Simulation summary

According to r2SCAN, Cu substituting for Mg (next to 2 As and 3 Br) in Mg4AsBr3Cl2 (P-62m) (12.5% Cu) has a lattice parameter along the a axis of 7.493 Å, a unit cell dimension c of 5.391 Å, a doped-site bond distance d_avg, averaged over the 5 nearest neighbours of 2.592 Å and a volume change per atom of -0.810 %.
According to PBE, rock-salt CdTe (Fm-3m) has an average volume per atom of 28.8 Å3/atom. Experimentally, CdTe (F-43m) has a volume of 34.01 Å³/atom (diffraction).